Simulation summary

We ran DFT-PBE on hexagonal BaVSe3 in P6_3/mmc (biaxially strained by -3% in the (0001) plane) and found that its cell parameter a is 6.805 Å, its c is 6.124 Å, its crystallographic density Dx is 5.749 g/cm^3, its mean nearest-neighbour distance is 2.695 Å, its shortest bond length from Ba to its first coordination sphere is 3.403 Å and its longest Ba bond length in the first coordination shell is 3.619 Å. Experiment gives unstrained BaVSe3 (P63/mmc) a = 6.999, c = 5.862 Å (diffraction).
We ran LDA (VWN) on HfZrTiN3 in Imm2 and found that its calculated bandgap is 0.00 eV.
When HfTiO4 in P2/c is calculated with DFT-PBE, the average volume per atom is 11.3 Å3/atom.
When RbH8ScN4 in P4/n (constrained to the RbH8AlN4 lattice) is calculated with DFT-PBE, the mh* (harmonic average over directions) is 3.760 m_e.
We ran DFT (LDA) on TiMoSi4 in Amm2 (+3% biaxial strain in the (001) plane, other dimensions held) and found that its density of states within about 0.2 eV of the Fermi energy is 0.708 states/eV per atom.
We ran DFT-PBE on AuCuSn2 in P-6m2 (biaxially strained by +1.6% in the (0001) plane) and found that its (0001) out-of-plane strain is -1.081 %.
We ran DFT-PBEsol on ZnSn3O4 in P4mm (remark: doubtful: it includes the strain energy of another functional's geometry) and found that its formation enthalpy is -1.19 eV/atom.
When TiTaC2 in Pmmn (under +4.5% shear between [001] and [100]) is calculated with DFT-PBEsol, the min. optical phonon freq. at Γ (imag. as negative) is 122.0 1/cm.
When MoTiC2 in P3m1 is calculated with DFT-r2SCAN, the density of states within about 0.2 eV of the Fermi energy is 0.492 states/eV per atom.
When Mn6Ga2CN in P4/mmm is calculated with DFT-PBE, the shear sound speed (polycrystalline) is 4.077 km/s and the elastic Debye temperature θD is 608.6 K.
When Mo4SSeTe6 in Pm ([010] axis strained uniaxially by -0.5%) is calculated with PBE+D3(BJ) (remark: doubtful), the electron effective mass is 0.52 m_e.
We ran SevenNet-0 (machine-learned potential) on CaYPS in P4/mmm (remark: without LO-TO splitting) and found that its highest phonon wavenumber at q = 0 (without LO–TO splitting) is 259 1/cm.
When TiWTe8 in P422 (on the lattice of HfWTe8) is calculated with revPBE, the density of states within about 0.2 eV of the Fermi energy is 0.303 states/eV per atom.
We ran DFT-r2SCAN on Sb2S2Te in I4/mmm (under an applied pressure of 4 GPa) and found that its average volume per atom is 24.0 Å3/atom.
We ran MACE-MPA-0+D3(BJ) (machine-learned potential) on Al4PAsSb2 in Cm and found that its min. optical phonon freq. at Γ (imag. as negative) is 64.88 1/cm.
When TaTi3Zn2Si2 in Cmcm is calculated with DFT-PBE (remark: doubtful: it includes the strain energy of another functional's geometry), the energy per atom referenced to the Fmm2 atomic arrangement is -24.62 meV atom⁻¹.
When Cu2BiS3 in P21/c (-0.75% uniaxial strain along [100]) is calculated with DFT-PBEsol, the average volume per atom is 20.9 Å3/atom.
When Cd2Zn6S7Se in Cm (biaxially strained by -0.75% in the (010) plane) is calculated with DFT-PBEsol, the cell parameter a is 26.35 Å, the b lattice parameter is 3.909 Å, the c is 6.672 Å, the crystallographic density Dx is 4.597 g/cm^3, the mean nearest-neighbour distance is 2.345 Å and the shortest bond length from S to its first coordination sphere is 2.299 Å.
We ran DFT-PBE on Bi5Sb3 in R3m ([11-20] axis strained uniaxially by +0.8%) and found that its strain energy per atom is 0.265 meV atom⁻¹ and its uniaxial stress (+ tensile, − compressive) is 0.396 GPa.
We ran LAK on HfO2 in Pca2_1 (under +1.5% shear between [100] and [010]) and found that its calculated bandgap is 5.10 eV. In experiments on unstrained HfO2 (phase not stated), the band gap is 5.65 eV (300 K).
We ran DFT-PBE on a 2D slab of BiScSeTe2 and found that its calculated bandgap is 1.05 eV.
When GeS2 in Ibam (constrained to the SiS2 lattice) is calculated with DFT (LDA) (remark: doubtful: it relaxed to a cell whose proportions differ from the given one's by over 8%), the min. optical phonon freq. at Γ (imag. as negative) is 77.08 1/cm.
We ran PBE+D3(BJ) on SnSSe in C2/m (-2.25% uniaxial strain along [010]) and found that its strain energy per atom is 4.062 meV atom⁻¹ and its uniaxial stress (+ tensile, − compressive) is -2.433 GPa.
When IrPtNi2Si4 in Pm (biaxially strained by -2.4% in the (100) plane) is calculated with MACE-MPA-0 (machine-learned potential), the average volume per atom is 13.2 Å3/atom.